According to r2SCAN+D3(BJ)-ATM, a (1 0 0) slab of BaScO2I (Cmcm) (film 6.0 angstroms in thickness) has a valence band maximum below the vacuum level of 6.2 eV. At the GGA-PBE level, the (001) surface of MoSi (P213) (4.9 Å film) shows a γ_surf of 2.1 J/m². At the DFT-LDA level, Si2GeN4 (Imma) (remark: doubtful: it includes the strain energy of another functional's geometry) shows a mixing enthalpy with respect to Fd-3m Ge3N4 and Fd-3m Si3N4 of 61.93 meV per atom. At the revPBE level, a (0 1 0) slab of ordered NiGe0.5Si0.5 (Pmc2_1) (film 5.7 angstroms in thickness) (remark: doubtful: it includes the strain energy of another functional's geometry) shows a γ_surf of 1.9 J/m². In the lab, MoSeS (P3m1) shows an optical gap of 1.68 eV (film, 1 layer, photoluminescence). At the rev-vdW-DF2 level, Te substituting for Se (site 2 of 2) in MoSeS (P-3m1) (1 in 12) shows a calculated largest energy gap near the Fermi level of 0.592 eV and a calculated energy of the lowest unoccupied state relative to the highest occupied state of 0.592 eV. According to GGA-PBEsol, a (11-20) slab of FeCoNi (P3m1) (film 3.7 angstroms in thickness) has an average nearest-neighbour interatomic distance of 2.328 angstrom, a height difference between the highest and lowest nuclei in the film of 2.372 angstrom and a shortest interatomic distance of 2.204 angstrom. At the optB88-vdW level, the neutral nitrogen vacancy (site 1 of 2) in boron nitride (P-6m2) (36-atom host supercell) shows a total magnetization of the cell of 0.970 Bohr magnetons and a maximum site-projected spin moment of 0.171 Bohr magnetons. According to PET-OMAD-S (machine-learned potential), Pd4SnPbGe2 (Cc) has a vt (polycrystal) of 1.891 km/s and a Debye temperature derived from elastic moduli of 242.7 K.